Simulation summary

MACE-MPA-0 (machine-learned potential) gives the tungsten zirconium molybdenum silicide W$_3$Zr$_4$MoSi$_8$ (Pm) a polycrystalline shear modulus in the Voigt-Reuss-Hill approximation of 78.53 GPa, an aggregate Young's modulus Y (VRH) of 205.6 GPa, a Poisson's ratio (Voigt–Reuss–Hill average) of 0.309, an isotropic aggregate V$_P$ of 5.942 km s⁻¹, a transverse sound velocity v$_t$ of the polycrystalline aggregate of 3.123 km s⁻¹ and a Debye temperature from elastic constants of 413.1 K. DFT (LDA) predicts that NbMoS$_3$Se (P3m1) has an electronic DOS in a window of about ±0.2 eV centered on the Fermi energy of 0.452 states/eV per atom. DFT-PBEsol gives cubic VO (remark: not the ground state; doubtful) a mean atomic volume of 8.8 Å³ per atom. In the lab, VO (Fm-3m) shows a volume of 8.74 Å³/atom (diffraction). SCAN gives intermetallic RuNiGa$_2$ (P4/mmm) a density of states at the Fermi level of 0.333 states/eV per atom and an avg. Fermi velocity v$_F$ of 5.554 10⁵ m/s. PET-OMat-S+D3(BJ) (machine-learned potential) predicts that MgZnHf2O6 (R3) (+0.5% biaxial strain in the (11-20) plane) has a mean atomic volume of 11.6 Å³ per atom. DFT-PBE predicts that the lanthanum manganese iron silicide La$_4$Mn$_3$FeSi$_4$ (I$\bar{4}$2m) has a net magnetic moment μ of 0.41 μ_B/atom. DFT-PBEsol gives intermetallic Co$_6$PdNi (Pm) (-1.5% isotropic strain within the (001) plane) a mean atomic volume of 10.8 Å³ per atom. DFT-PBE gives SnGeSi$_2$O$_8$ (Cmm2) a calculated lowest direct band-gap energy E$_{dir}$ of 2.462 eV. DFT-PBEsol gives AuS (P63mc) a mean atomic volume of 21.3 Å³ per atom. PET-MAD-S 1.6 (machine-learned potential) gives AlSc4N5 (I4/m) (+1.5% uniaxial strain along [001]) an energy relative to the unstrained structure of 2.418 meV/atom and a uniaxial tensile stress (negative in compression) of 4.793 GPa. DFT-PBE gives ordered Sn$_{0.5}$Ge$_{0.5}$Te (Pm) (+3% equibiaxial strain in (001), other strain components zero) a calculated lowest direct band-gap energy E$_{dir}$ of 0.256 eV. DFT-PBE predicts that the strontium hafnium manganese oxide Sr$_2$HfMnO$_6$ (P4/mmm) (-3% strain along the [001] axis, no transverse cell relaxation) (remark: not the ground state) has a net magnetic moment μ of 0.30 μ_B/atom. GW (G0W0@PBE) predicts that zincblende AlP (F$\bar{4}$3m) has a calculated bandgap of 2.41 eV. Experimentally, AlP (F-43m) has a band gap of 2.41 eV (zincblende, 300 K, indirect). DFT (LDA) predicts that the barium zirconium titanium oxide Ba$_2$ZrTiO$_6$ (Amm2) (remark: doubtful) has an orientationally averaged effective hole mass (harmonic average) of 1.183 m_0. PET-OMat-S (machine-learned potential) predicts that the iron boride FeB (Pnma) has an E$_f$ of -0.37 eV atom⁻¹. Experiment gives it a formation enthalpy of -17 kcal/mol (298 K). DFT-PBEsol gives Hf2PtNiSn2 (R3m) (+0.75% biaxial strain in the (0001) plane) a mean atomic volume of 19.8 Å³ per atom. rev-vdW-DF2 gives WSbBr (P-6m2) a mean atomic volume of 22.2 Å³ per atom. PBE0@PBE gives ZrMoO5 (Pm) (+2% biaxial strain in the (010) plane, other dimensions held) a calculated bandgap of 3.24 eV. MACE-MPA-0 (machine-learned potential) predicts that Li$_2$In$_2$SSe$_3$ (C2) has a polycrystalline shear modulus in the Voigt-Reuss-Hill approximation of 15.48 GPa and an aggregate Young's modulus Y (VRH) of 39.75 GPa. PBE+D3(BJ) predicts that Al₄S₂SeTe (P3m1) has an orientationally averaged effective hole mass (harmonic average) of 0.307 m_0. DFT-PBEsol predicts that LaScB$_2$O$_6$ (R$\bar{3}$) (+0.75% strain applied along the [11$\bar{2}$0] axis) (remark: doubtful) has a conduction-band effective mass of 2.94 m_0. DFT-PBE gives LaZnNO (P4/nmm) a mass per unit volume of 6.510 g/cm3, a nearest-neighbor distance averaged over all atoms of 2.255 Å, a unit-cell edge length a of 3.819 Å, a unit-cell parameter c of 8.195 Å and an avg. NN distance at the N site (4 neighbors) of 2.183 Å. DFT-PBEsol gives HfMoZrWO$_8$ (P2) an avg. NN distance at the W site (6 neighbors) of 1.979 Å. DFT-PBE predicts that Ba2TiPbO6 (P4/mmm) has an orientationally averaged effective hole mass (harmonic average) of 1.323 m_0. DFT-PBEsol gives the gold indium oxide AuInO$_2$ (R$\bar{3}$m) an E$_f$ of -1.04 eV atom⁻¹. GFN1-xTB (tight binding) gives GeSi5N8 (I-4) (+4.5% biaxial strain in the (100) plane) an energy relative to the unstrained structure of 36.59 meV/atom and a ⟨σ$_∥$⟩ (tension positive) of 12.04 GPa. DFT-PBEsol gives the scandium lutetium aluminum oxide Sc$_2$LuAlO$_6$ (P$\bar{6}$m2) a bulk elastic modulus of 175 GPa. DFT-PBE predicts that intermetallic IrCoAl$_2$ (P4/mmm) has an electronic DOS in a window of about ±0.2 eV centered on the Fermi energy of 0.288 states/eV per atom, an avg. Fermi velocity v$_F$ of 4.366 10⁵ m/s, a DOS spin polarization near E$_F$ of 25.17 % and a maximum local spin moment of 0.330 μ_B. DFT-PBE predicts that YInSi$_2$O$_7$ (C2) has a conduction-band effective mass of 0.47 m_0. DFT-PBE predicts that Zn2SSe (P-4m2) has a bulk elastic modulus of 64 GPa. PET-OMAD-S+D3(BJ) (machine-learned potential) gives ordered Cd$_{0.5}$Zn$_{0.5}$Te (P3m1) an elastic stiffness coefficient c$_{44}$ of 15.41 GPa, a Poisson's ratio (Voigt–Reuss–Hill average) of 0.337, an isotropic aggregate V$_P$ of 3.473 km s⁻¹, a transverse sound velocity v$_t$ of the polycrystalline aggregate of 1.721 km s⁻¹ and a Debye temperature from elastic constants of 185.3 K. HSE06@PBE gives an isolated sheet of tin cadmium selenide SnCdSe$_2$ a calculated lowest direct band-gap energy E$_{dir}$ of 2.378 eV.